Simulation summary

We ran GGA-PBE on CsCl-type NiMn(110) surface (4.1 Å film) and found that its E$_{vac}$ − E$_F$ is 4.39 eV. When orthorhombic tin(II) sulfide [Pnma, no. 62] is calculated with PBE+D2 (remark: doubtful), the calculated largest gap near E$_F$ is 0.891 eV and the calculated highest occupied to lowest unoccupied eigenvalue gap is 0.891 eV. In experiments on it, the band gap is 1.05 eV (alpha-SnS, orthorhombic Pnma). We ran r2SCAN+rVV10 on CaAgAs [P-62m, no. 189] and found that its formation enthalpy is -0.90 eV atom⁻¹. When an ultrathin sheet of Bi2Sb2SeSTe4 [Cm, #8] (number of layers: 2) is calculated with PBE+D3(BJ), the calculated electronic band gap is 0.40 eV. When the neutral titanium vacancy in TiSnTe$_4$ [P2/m, no. 10] (24-atom cell) is calculated with PBE+D3(BJ), the mean outward displacement of first-shell atoms from the defect site is 0.039 angstrom and the max. displacement of host atoms is 0.558 angstrom. When boron on the silicon site (site 3 of 9) in ordered Ge$_{0.1}$Si$_{0.9}$ [Cm, no. 8] (1 in 27) is calculated with r²SCAN, the calculated largest gap near E$_F$ is 0.579 eV and the calculated highest occupied to lowest unoccupied eigenvalue gap is 0.000 eV. When the (100) surface of LiP5 [Pna21] (10.5 Å film) is calculated with PET-OMAD-S (machine-learned potential), the surface energy per unit area is 0.64 J m⁻². When Si$_2$GeN$_4$(010) surface [P2$_1$/m, no. 11] (5.9 Å film) is calculated with GGA-PBEsol (remark: doubtful: it includes the strain energy of another functional's geometry), the surface energy per unit area is 2.56 J m⁻². We ran SevenNet-0 (machine-learned potential) on ordered Sc$_{0.6}$In$_{0.4}$N [R-3m, no. 166] and found that its G$_{Hill}$ is 85.89 GPa, its Hill-averaged Young's modulus is 221.9 GPa, its C11 is 314.1 GPa, its C12 is 130.0 GPa, its C13 is 106.4 GPa and its C33 is 290.0 GPa. When VPtSi(110) surface [F-43m, no. 216] (10.2 Å film) is calculated with revPBE (remark: doubtful: it includes the strain energy of another functional's geometry), the surface energy per unit area is 1.51 J m⁻². We ran HSE06@PBE on the (100) surface of Te8S [C2] (11.0 Å film) (remark: doubtful: the k-points may have missed a band edge, or a crossing of bands) and found that its calculated smallest valence-to-conduction band gap at the same k-point is 1.326 eV. When tungsten diarsenide [C2/m, no. 12] is calculated with GGA-PBEsol, the density of states within about 0.2 eV of the Fermi energy is 0.390 states/eV per atom. We ran GGA-PBE on layered lithium cobaltate(11-20) surface (8.5 Å film) and found that its mean NN distance is 1.914 angstrom, its film thickness measured between the outermost atomic centers is 6.979 angstrom and its closest atom–atom distance is 1.866 angstrom. We ran r2SCAN+D3(BJ) on CdZnCl2Br2 [Cm] and found that its electron effective mass is 0.33 m_e. We ran r2SCAN+D4 on a nanosheet of SO$_6$I$_2$ [C2/c, no. 15] (2 layers) and found that its ionization potential is 7.62 eV. We ran LDA on a sheet of AuInSe2 [R3m] (3 layers) (remark: doubtful) and found that its E$_{vac}$ − E$_F$ is 4.80 eV. We ran WC on TaWMo2P4 [Pmm2] and found that its formation enthalpy is -0.74 eV atom⁻¹. We ran MACE-MPA-0 (machine-learned potential) on Mn$_2$FeCo$_5$ [I4/mmm, no. 139] and found that its G$_{Hill}$ is 73.49 GPa, its Hill-averaged Young's modulus is 193.2 GPa, its frequency of the highest optical mode at Γ in the computed cell is 275.1 cm⁻¹, its ν$_H$ is 0.315, its polycrystalline longitudinal elastic wave velocity v$_l$ is 5.742 km/s and its transverse sound velocity v$_t$ of the polycrystalline aggregate is 2.985 km/s. When a neutral In interstitial in ScInN2 [P-6m2] (32-atom cell) is calculated with LDA, the calculated highest occupied to lowest unoccupied eigenvalue gap is 0.000 eV. We ran PBE+D3(BJ) on 2H-niobium disulphide and found that its cell volume per atom is 18.7 Å³ per atom. When the (010) surface of CoCuGeSi [Pmn21] (16.9 Å film) is calculated with LDA, the density of states within about 0.2 eV of the Fermi energy is 0.484 states/eV per atom. When WMoSe$_2$Te$_2$ [P3m1, no. 156] is calculated with HSE06@PBE, the calculated largest gap near E$_F$ is 0.775 eV and the calculated highest occupied to lowest unoccupied eigenvalue gap is 0.775 eV. When Pb substituting for Al in CuAlSi2N4 [I-4] (1 in 4) is calculated with GGA-PBE (remark: doubtful), the net spin magnetic moment per cell is 0.374 Bohr magnetons and the largest single-site spin moment (m$_{max}$) is 0.066 Bohr magnetons. We ran rSCAN on a (001) film of CsI (about 12 Å thick, with Ag for the outermost Cs) and found that its electron affinity (EA) is 5.50 eV. When a neutral B interstitial in LiPt6Zn [P4/mmm] (32-atom cell) is calculated with GGA-PBEsol, the density of states within about 0.4 eV of the Fermi energy is 0.693 states/eV per atom. When Ba$_2$TiSnO$_6$ [Fm-3m, no. 225] is calculated with LDA, the length of lattice vector a is 8.027 angstrom. When the (10-10) surface of ScInF6 [R-3, #148] (thickness t = 4.9 Å) is calculated with GGA-PBEsol (remark: doubtful: the cells may differ in a second way, such as a distortion that only some of them made, so their differences needn't come from the stated change), the film thickness measured between the outermost atomic centers is 5.496 angstrom. We ran GGA-PBE on sphalerite-type cadmium(II) selenide(110) surface (8.8 Å film) and found that its surface energy per unit area is 0.27 J m⁻². We ran SCAN on Cs$_2$Pb$_2$IBr$_5$ [I4/mmm, no. 139] and found that its calculated electronic band gap is 1.74 eV. We ran SevenNet-l3i5 (machine-learned potential) on ruthenium oxide [P4$_2$/mnm, no. 136] and found that its cell volume per atom is 10.8 Å³ per atom. Experiment gives it a volume of 10.45 Å³/atom (diffraction). When MgZnSn$_2$O$_6$ [R3, no. 146] is calculated with PBEsol+D3(BJ), the calculated largest gap near E$_F$ is 1.773 eV and the calculated highest occupied to lowest unoccupied eigenvalue gap is 1.773 eV. We ran AM05 on a neutral native rubidium interstitial in RbMg$_2$AsSe [I-4m2, no. 119] (under -1% of biaxial strain in the (001) plane (on the ordered crystal's own axes), 25-atom cell) (remark: doubtful) and found that its net spin magnetic moment per cell is 0.007 Bohr magnetons and its largest single-site spin moment (m$_{max}$) is 0.000 Bohr magnetons.